Computed values

Co2C (Pnnm), -0.75% biaxial strain in the (001) plane
functional: PET-OMat-S (machine-learned potential)
elastic strain energy: 1.271 meV atom⁻¹
mean in-plane stress (negative in compression): -3.011 GPa

orthorhombic SnCSi (Imm2, orthorhombic), -1.2% biaxial strain parallel to (001)
functional: LDA
V/N: 16 Å3/atom

FeRhPt4 (Amm2)
functional: LDA
net magnetic moment μ: 0.7 Bohr magnetons per atom

Pd2CuZn6 (P-62m)
functional: GGA-PBEsol
bulk modulus K: 131 GPa

monoclinic HfZrS2Se2 (Cm, monoclinic), under uniaxial strain of +3% in the [010] direction
functional: rVV10
remark: without LO-TO splitting
highest phonon wavenumber at q = 0 (without LO–TO splitting): 285 cm⁻¹

InAl3AsSb3 (R3m)
functional: PET-OMAD-S (machine-learned potential)
bulk modulus K: 50 GPa

trigonal ordered WS1.25Se0.75 (P3m1, trigonal)
functional: HSE06+D3(BJ)
computed direct band gap: 1.254 eV

tetragonal ordered Nb2.5Ta0.5Sn (P-4m2, tetragonal)
functional: TM
density of states within about 0.2 eV of the Fermi energy: 1.235 states/eV per atom

SnO2 (Pnma), on the lattice of TiO2
functional: DD-PBE0
computed direct band gap: 4.914 eV
lab value: SnO2 (P42/mnm): band gap = 3.7 eV (n-type)

trigonal MgCd4ZnSe6 (P3m1, trigonal)
functional: GLLB-SC
hole eff. mass (directional harmonic avg.): 0.348 mₑ

TiPtCuAl (F-43m)
functional: GGA-PBEsol
heat of formation: -0.7 eV/atom

RuW2N3 (R32)
functional: optB88-vdW
density of states within about 0.4 eV of the Fermi energy: 0.523 states/eV per atom

cubic ordered Na1.75Li0.25Te (P-43m, cubic)
functional: EV93
hole eff. mass (directional harmonic avg.): 0.793 mₑ

CdSnBiSb (Cm)
functional: GGA-PBEsol
V/N: 36 Å3/atom

orthorhombic ScCoC2 (Amm2, orthorhombic)
functional: r²SCAN
density of states within about 0.2 eV of the Fermi energy: 0.361 states/eV per atom
mean magnitude of the group velocity on the Fermi surface: 2.833 10⁵ m/s
G_Hill: 103.7 GPa
Hill-averaged Young's modulus: 263.9 GPa
Poisson's ratio from the Hill-averaged bulk and shear moduli: 0.273
v_L (polycrystal): 8.092 km s⁻¹

Zr2S (P63/mmc), -0.75% uniaxial strain along [0001]
functional: r²SCAN
lowest optical phonon frequency at Γ (imaginary shown as negative): 86.38 cm⁻¹

tetragonal Mg2YCu2 (I4/mmm, tetragonal), in the Mg2YPd2 lattice
functional: SevenNet-0 (machine-learned potential)
lowest optical phonon frequency at Γ (imaginary shown as negative): 83.62 cm⁻¹

Sc2ZnSiO6 (R3)
functional: r²SCAN
heat of formation: -3.1 eV/atom

hexagonal TiB2
functional: PBEsol+SOC
computed band gap E_g: 0.0 eV
lab value: band gap = 0 eV (a metal, no gap)

MgZn2O3 (I-4m2), -0.75% biaxial strain in the (110) plane
functional: r²SCAN
lattice constant a: 3.242 Å
lattice constant c: 13.46 Å
calculated density: 4.768 g/cm^3
avg. NN distance r_NN: 1.967 Å
shortest bond length from Mg to its first coordination sphere: 1.959 Å
longest Mg–neighbour distance in the first coordination sphere: 1.959 Å

Pb3HgSn2S6 (C2/m)
functional: HISS+SOC
computed band gap E_g: 0.7 eV

cubic Sr4Au4BiSb3 (P-43m, cubic)
functional: SG4
density of states within about 0.4 eV of the Fermi energy: 0.124 states/eV per atom

GaAlPSb (Pmm2)
functional: PET-OMAD-S (machine-learned potential)
bulk modulus K: 63 GPa

tetragonal AgAu (P4/nmm, tetragonal), in the AgIn lattice
functional: GGA-PBEsol
density of states within about 0.2 eV of the Fermi energy: 0.316 states/eV per atom
free-carrier plasma energy averaged over all directions: 7.773 eV
ħω_p,ab: 8.019 eV
Drude plasma energy ħω_p along the c axis: 7.257 eV
direction-averaged ρλ: 10.21 10⁻¹⁶ Ω m²
product of resistivity and electron mean free path in the ab plane: 9.578 10⁻¹⁶ Ω m²
lab value: Au0.5Ag0.5 (alloy, Fm-3m): plasma energy = 9.02 eV (film, Drude term of a Drude plus two-critical-point model)